PbCdF₆ (space group R3̄, rhombohedral) | HSE06 hybrid DFT (remark: doubtful: it relaxed to a cell whose proportions differ from the given one's by over 8%; without LO-TO splitting) | highest optical phonon frequency at Γ 572 cm-1
ReSeTe (space group P3m1, trigonal) | r2SCAN+rVV10 | V/N 22 Å^3/atom
RuZr₂Si₂ (space group Immm, orthorhombic), +1% [001] uniaxial strain | DFT (PBEsol) | average DOS within approximately ±0.2 eV of the Fermi level 0.567 states/eV per atom | strain energy 1.437 meV/atom | uniaxial tensile stress (negative in compression) 2.790 GPa
ordered ZnS₀.₂Se₀.₈ (space group R3m, rhombohedral) | Stillinger-Weber (force field) | lowest zone-centre optic mode frequency (negative when imaginary) 46.88 cm-1
ZnCN2 (space group R-3m) | HSE06 hybrid DFT | calculated bandgap 3.4 eV [lab value: ZnCN2 (I-42d): band gap = 4.32 eV (indirect gap)]
ordered Cs₀.₅Rb₀.₅LiHgSe₂ (space group Cmm2, orthorhombic), constrained to the CsRbLi₂Hg₂Te₄ lattice | r2SCAN meta-GGA | average ε_∞ 3.855 | direction-averaged n(0) 1.964
Al5PAs2Sb2 (space group R3m) | DFT (PBEsol) | lowest zone-centre optic mode frequency (negative when imaginary) 39.63 cm-1 | κ_l,avg (300 K) 24.69 W m-1 K-1 | lattice thermal conductivity perpendicular to the c axis at 300 K 28.75 W m-1 K-1 | mean phonon thermal conductivity κ_ph at 300 K, excluding phonon-isotope scattering 24.96 W m-1 K-1
Ge₈SiC (space group Imm2, orthorhombic), -3.6% equibiaxial strain in (001) | r2SCAN meta-GGA | average DOS within approximately ±0.2 eV of the Fermi level 0.060 states/eV per atom | strain energy 28.98 meV/atom | mean biaxial stress (tension positive) -6.736 GPa